First-principles data

PET-OMat-S (machine-learned potential) run on In8Bi3P5 (I-4m2, No. 119) (remark: metallic, and in good metals electrons carry most of the heat; the lattice part leaves out scattering by electrons, so may be too high) finished: direction-averaged lattice contribution to the thermal conductivity at 300 K = 2.579 W m⁻¹ K⁻¹, phonon thermal conductivity perpendicular to the c-axis at 300 K = 2.449 W m⁻¹ K⁻¹, κL along the c axis at 300 K = 2.840 W m⁻¹ K⁻¹, Tr(κL)/3 at 300 K with zero isotopic mass variance = 2.582 W m⁻¹ K⁻¹
PBEsol run on zinc-blende ZnS finished: direction-averaged lattice contribution to the thermal conductivity at 300 K = 43.02 W m⁻¹ K⁻¹, Tr(κL)/3 at 300 K with zero isotopic mass variance = 49.86 W m⁻¹ K⁻¹; vs lab value: thermal conductivity 27 W/(m K) (300 K)
PET-MAD-S 1.6 (machine-learned potential) run on SnSi7 (Amm2, No. 38), +1.5% uniaxial strain along [001] finished: direction-averaged lattice contribution to the thermal conductivity at 300 K = 45.11 W m⁻¹ K⁻¹, Tr(κL)/3 at 300 K with zero isotopic mass variance = 49.88 W m⁻¹ K⁻¹
PET-MAD-S 1.6+D3(BJ) (machine-learned potential) run on Al4PAs3 (P-4m2, No. 115), +3% biaxial strain in the (001) plane finished: direction-averaged lattice contribution to the thermal conductivity at 300 K = 55.50 W m⁻¹ K⁻¹, phonon thermal conductivity perpendicular to the c-axis at 300 K = 62.34 W m⁻¹ K⁻¹, κL along the c axis at 300 K = 41.82 W m⁻¹ K⁻¹, Tr(κL)/3 at 300 K with zero isotopic mass variance = 55.50 W m⁻¹ K⁻¹
PET-OMat-S (machine-learned potential) run on InAl3P4 (Amm2) finished: direction-averaged lattice contribution to the thermal conductivity at 300 K = 30.99 W m⁻¹ K⁻¹, Tr(κL)/3 at 300 K with zero isotopic mass variance = 31.05 W m⁻¹ K⁻¹
PET-MAD-S 1.6+D3(BJ) (machine-learned potential) run on CsCu3S2 (P-3m1) finished: direction-averaged lattice contribution to the thermal conductivity at 300 K = 1.350 W m⁻¹ K⁻¹, phonon thermal conductivity perpendicular to the c-axis at 300 K = 1.468 W m⁻¹ K⁻¹, κL along the c axis at 300 K = 1.116 W m⁻¹ K⁻¹, Tr(κL)/3 at 300 K with zero isotopic mass variance = 1.352 W m⁻¹ K⁻¹
PET-OMat-S (machine-learned potential) run on Mg3ZnO4 (P3m1), -0.75% biaxial strain in the (0001) plane finished: direction-averaged lattice contribution to the thermal conductivity at 300 K = 41.24 W m⁻¹ K⁻¹, phonon thermal conductivity perpendicular to the c-axis at 300 K = 50.71 W m⁻¹ K⁻¹, κL along the c axis at 300 K = 22.30 W m⁻¹ K⁻¹, Tr(κL)/3 at 300 K with zero isotopic mass variance = 45.00 W m⁻¹ K⁻¹
PET-OMat-S+D3(BJ) (machine-learned potential) run on zinc silicon nitride (R-3m, No. 166), at 8 GPa finished: direction-averaged lattice contribution to the thermal conductivity at 300 K = 16.99 W m⁻¹ K⁻¹, phonon thermal conductivity perpendicular to the c-axis at 300 K = 20.28 W m⁻¹ K⁻¹, κL along the c axis at 300 K = 10.41 W m⁻¹ K⁻¹, Tr(κL)/3 at 300 K with zero isotopic mass variance = 17.63 W m⁻¹ K⁻¹
PBEsol run on HfSnO4 (P2_1/c, No. 14) (remark: doubtful: two programs disagree under PBEsol) finished: direction-averaged lattice contribution to the thermal conductivity at 300 K = 16.22 W m⁻¹ K⁻¹, Tr(κL)/3 at 300 K with zero isotopic mass variance = 16.43 W m⁻¹ K⁻¹
PET-MAD-S 1.6 (machine-learned potential) run on thorianite (thorium(IV) oxide), at 6 GPa finished: direction-averaged lattice contribution to the thermal conductivity at 300 K = 16.89 W m⁻¹ K⁻¹, Tr(κL)/3 at 300 K with zero isotopic mass variance = 16.90 W m⁻¹ K⁻¹; vs lab value: ThO2 (Fm-3m) at ambient pressure: thermal conductivity 10 W/(m K)
PET-OMat-S (machine-learned potential) run on lanthanum yttriate (P3m1, No. 156), -0.75% biaxial strain in the (0001) plane finished: direction-averaged lattice contribution to the thermal conductivity at 300 K = 3.703 W m⁻¹ K⁻¹, phonon thermal conductivity perpendicular to the c-axis at 300 K = 3.651 W m⁻¹ K⁻¹, κL along the c axis at 300 K = 3.808 W m⁻¹ K⁻¹, Tr(κL)/3 at 300 K with zero isotopic mass variance = 3.704 W m⁻¹ K⁻¹
r2SCAN run on RbZnAs (P-6m2) finished: direction-averaged lattice contribution to the thermal conductivity at 300 K = 3.931 W m⁻¹ K⁻¹, phonon thermal conductivity perpendicular to the c-axis at 300 K = 4.948 W m⁻¹ K⁻¹, κL along the c axis at 300 K = 1.897 W m⁻¹ K⁻¹, Tr(κL)/3 at 300 K with zero isotopic mass variance = 4.014 W m⁻¹ K⁻¹
PET-OMat-S (machine-learned potential) run on Ge4Si (C2/m, No. 12) finished: direction-averaged lattice contribution to the thermal conductivity at 300 K = 35.98 W m⁻¹ K⁻¹, Tr(κL)/3 at 300 K with zero isotopic mass variance = 40.23 W m⁻¹ K⁻¹
PET-OMAD-S (machine-learned potential) run on magnesium boronitride (P6_3/m, No. 176), at 12 GPa finished: direction-averaged lattice contribution to the thermal conductivity at 300 K = 26.38 W m⁻¹ K⁻¹, phonon thermal conductivity perpendicular to the c-axis at 300 K = 23.53 W m⁻¹ K⁻¹, κL along the c axis at 300 K = 32.08 W m⁻¹ K⁻¹, Tr(κL)/3 at 300 K with zero isotopic mass variance = 27.62 W m⁻¹ K⁻¹
r2SCAN run on Na2BaS2 (P-3m1) finished: direction-averaged lattice contribution to the thermal conductivity at 300 K = 3.137 W m⁻¹ K⁻¹, phonon thermal conductivity perpendicular to the c-axis at 300 K = 3.437 W m⁻¹ K⁻¹, κL along the c axis at 300 K = 2.537 W m⁻¹ K⁻¹, Tr(κL)/3 at 300 K with zero isotopic mass variance = 3.144 W m⁻¹ K⁻¹
r2SCAN run on Ga3P2Sb (I-4m2), +1.6% biaxial strain in the (001) plane finished: direction-averaged lattice contribution to the thermal conductivity at 300 K = 26.18 W m⁻¹ K⁻¹, phonon thermal conductivity perpendicular to the c-axis at 300 K = 30.00 W m⁻¹ K⁻¹, Tr(κL)/3 at 300 K with zero isotopic mass variance = 27.07 W m⁻¹ K⁻¹
PET-MAD-S 1.6 (machine-learned potential) run on wurtzite beryllium monosulfide finished: direction-averaged lattice contribution to the thermal conductivity at 300 K = 127.3 W m⁻¹ K⁻¹, phonon thermal conductivity perpendicular to the c-axis at 300 K = 131.9 W m⁻¹ K⁻¹, κL along the c axis at 300 K = 117.9 W m⁻¹ K⁻¹, Tr(κL)/3 at 300 K with zero isotopic mass variance = 136.2 W m⁻¹ K⁻¹
PET-OMat-S+D3(BJ) (machine-learned potential) run on GeSiO4 (Cmmm, No. 65) finished: direction-averaged lattice contribution to the thermal conductivity at 300 K = 48.00 W m⁻¹ K⁻¹, Tr(κL)/3 at 300 K with zero isotopic mass variance = 50.25 W m⁻¹ K⁻¹
PBEsol run on B8 baria finished: direction-averaged lattice contribution to the thermal conductivity at 300 K = 4.237 W m⁻¹ K⁻¹, phonon thermal conductivity perpendicular to the c-axis at 300 K = 3.937 W m⁻¹ K⁻¹, κL along the c axis at 300 K = 4.837 W m⁻¹ K⁻¹, Tr(κL)/3 at 300 K with zero isotopic mass variance = 4.246 W m⁻¹ K⁻¹; vs lab value: BaO (Fm-3m): thermal conductivity 3 W/(m K) (300 K, experimental value quoted from Landolt-Börnstein), thermal conductivity 2.3 W/(m K) (300 K), thermal conductivity 3 W/(m K) (ceramic, 298 K)
PET-OMAD-S (machine-learned potential) run on MgZn2SSe2 (I-4m2, No. 119), +2% biaxial strain in the (100) plane finished: direction-averaged lattice contribution to the thermal conductivity at 300 K = 11.36 W m⁻¹ K⁻¹, phonon thermal conductivity perpendicular to the c-axis at 300 K = 13.00 W m⁻¹ K⁻¹, Tr(κL)/3 at 300 K with zero isotopic mass variance = 11.82 W m⁻¹ K⁻¹
PET-OMat-S (machine-learned potential) run on disilicon dinitride oxide (Cmc2_1, No. 36), -1.5% uniaxial strain along [001] finished: direction-averaged lattice contribution to the thermal conductivity at 300 K = 72.44 W m⁻¹ K⁻¹, Tr(κL)/3 at 300 K with zero isotopic mass variance = 73.53 W m⁻¹ K⁻¹
r2SCAN run on Mg5ZnO6 (P-3m1) finished: direction-averaged lattice contribution to the thermal conductivity at 300 K = 16.36 W m⁻¹ K⁻¹, phonon thermal conductivity perpendicular to the c-axis at 300 K = 19.69 W m⁻¹ K⁻¹, κL along the c axis at 300 K = 9.692 W m⁻¹ K⁻¹, Tr(κL)/3 at 300 K with zero isotopic mass variance = 17.34 W m⁻¹ K⁻¹
PET-MAD-S 1.6 (machine-learned potential) run on In5GaAs6 (P-4m2, No. 115) finished: direction-averaged lattice contribution to the thermal conductivity at 300 K = 14.75 W m⁻¹ K⁻¹, phonon thermal conductivity perpendicular to the c-axis at 300 K = 15.66 W m⁻¹ K⁻¹, κL along the c axis at 300 K = 12.92 W m⁻¹ K⁻¹, Tr(κL)/3 at 300 K with zero isotopic mass variance = 14.78 W m⁻¹ K⁻¹
r2SCAN run on ZnHg3Te4 (P-43m) (remark: doubtful) finished: direction-averaged lattice contribution to the thermal conductivity at 300 K = 1.006 W m⁻¹ K⁻¹, Tr(κL)/3 at 300 K with zero isotopic mass variance = 1.008 W m⁻¹ K⁻¹
PBEsol run on Lu3YO6 (P3m1, No. 156) (remark: doubtful) finished: direction-averaged lattice contribution to the thermal conductivity at 300 K = 3.368 W m⁻¹ K⁻¹, phonon thermal conductivity perpendicular to the c-axis at 300 K = 3.613 W m⁻¹ K⁻¹, κL along the c axis at 300 K = 2.877 W m⁻¹ K⁻¹, Tr(κL)/3 at 300 K with zero isotopic mass variance = 3.369 W m⁻¹ K⁻¹
PET-OMat-S (machine-learned potential) run on inverse spinel dicadmium stannate (Imma, No. 74) finished: direction-averaged lattice contribution to the thermal conductivity at 300 K = 7.317 W m⁻¹ K⁻¹, Tr(κL)/3 at 300 K with zero isotopic mass variance = 7.429 W m⁻¹ K⁻¹
r2SCAN run on GaAlAsSb (Pmm2), at 1.5 GPa finished: direction-averaged lattice contribution to the thermal conductivity at 300 K = 38.85 W m⁻¹ K⁻¹, Tr(κL)/3 at 300 K with zero isotopic mass variance = 39.54 W m⁻¹ K⁻¹
PET-OMat-S (machine-learned potential) run on GaAl2As3 (Imm2, No. 44), at 4 GPa finished: direction-averaged lattice contribution to the thermal conductivity at 300 K = 42.59 W m⁻¹ K⁻¹, Tr(κL)/3 at 300 K with zero isotopic mass variance = 43.03 W m⁻¹ K⁻¹
PET-OMAD-S (machine-learned potential) run on InAlSb2 (Pmn2_1, No. 31) finished: direction-averaged lattice contribution to the thermal conductivity at 300 K = 7.957 W m⁻¹ K⁻¹, Tr(κL)/3 at 300 K with zero isotopic mass variance = 8.002 W m⁻¹ K⁻¹
rev-vdW-DF2 run on r-boron nitride (remark: doubtful: two programs disagree under rev-vdW-DF2) finished: direction-averaged lattice contribution to the thermal conductivity at 300 K = 207.2 W m⁻¹ K⁻¹, phonon thermal conductivity perpendicular to the c-axis at 300 K = 306.7 W m⁻¹ K⁻¹, κL along the c axis at 300 K = 8.371 W m⁻¹ K⁻¹, Tr(κL)/3 at 300 K with zero isotopic mass variance = 255.5 W m⁻¹ K⁻¹; vs lab value: BN (hexagonal, P63/mmc): thermal conductivity 400 W/(m K) (in the basal plane, 298 K, bulk, approximate), thermal conductivity 1.7 W/(m K) (polycrystal, along c, 298 K, pyrolytic BN, textured); BN (phase not stated): thermal conductivity 60 W/(m K) (ceramic, 298 to 373 K)
PET-OMAD-S+D3(BJ) (machine-learned potential) run on GaAl2NP2 (Imm2, No. 44), at 4.5 GPa finished: direction-averaged lattice contribution to the thermal conductivity at 300 K = 31.86 W m⁻¹ K⁻¹, Tr(κL)/3 at 300 K with zero isotopic mass variance = 32.48 W m⁻¹ K⁻¹
PET-OMat-S (machine-learned potential) run on Sc2InGaN4 (R3m, No. 160) finished: direction-averaged lattice contribution to the thermal conductivity at 300 K = 3.488 W m⁻¹ K⁻¹, phonon thermal conductivity perpendicular to the c-axis at 300 K = 4.160 W m⁻¹ K⁻¹, κL along the c axis at 300 K = 2.144 W m⁻¹ K⁻¹, Tr(κL)/3 at 300 K with zero isotopic mass variance = 3.491 W m⁻¹ K⁻¹